Simulation summary

Calculations on a neutral vacancy on the sulfur sublattice (site 1 of 2) in Y₈Ge₃PS₄ (space group R3̄m, #166) (32-atom cell) with HISS yield a density of states within about 0.4 eV of the Fermi level of 0.174 states/eV per atom.
Calculations on nickel on the platinum site in TiTaPtAl₃ (space group Amm2, #38) (1 in 6) with HSE06 yield a density of states within about 0.4 eV of the Fermi level of 0.331 states/eV per atom.
Calculations on FeCoPt₂Ni₃ (space group P2/m, #10) with PBEsol yield a magnetic moment of 1.0 μB per atom.
Calculations on iridium on the niobium site in ilmenite-type LiNbO₃ (space group R3̄, #148) (1 in 8) with r²SCAN+rVV10 yield a net spin moment of the cell of 2 μB and a largest spin moment on one atom of 0.949 μB.
With r2SCAN, we obtain for a neutral vacancy on the indium sublattice (site 1 of 2) in Pd₁₂AuIn₃ (space group P4/mmm, #123) (32-atom cell) a density of states within about 0.4 eV of the Fermi level of 0.855 states/eV per atom.
Calculations on ZrTaW2C4 (space group P21/m) with PBEsol yield a formation energy of -0.4 eV per atom.
Calculations on a neutral vacancy on the silicon sublattice in Hf₄C₂SiGe (space group P6̄m2, #187) (32-atom cell) with HLE17 yield a density of states within about 0.4 eV of the Fermi level of 0.418 states/eV per atom.
Calculations on L-Mg₂NF(001) (5.0 Å film) with r2SCAN yield a surface energy of 1.0 J/m².
With r2SCAN, we obtain for P substituting for Te in Cu4TiTe4 (space group I-42m) (1 in 16) a substitution energy of 0.6 eV.
Calculations on MgLaPd₂Ge₂ (space group P3̄m1, #164) with SevenNet-l3i5 (machine-learned potential) yield a bulk modulus of 89 GPa.
With PBEsol, we obtain for iron on the nickel site in Y₂NiGe₃ (space group P6/mmm, #191) (1 in 4) a substitution energy of 1.1 eV.
Calculations on delafossite AgInO2 (space group R-3m) with HSE06 yield a calculated smallest direct gap of 2.523 eV. Experimentally, it has a smallest direct gap of 3.0 eV (3-layer polytype, powder, diffuse reflectance).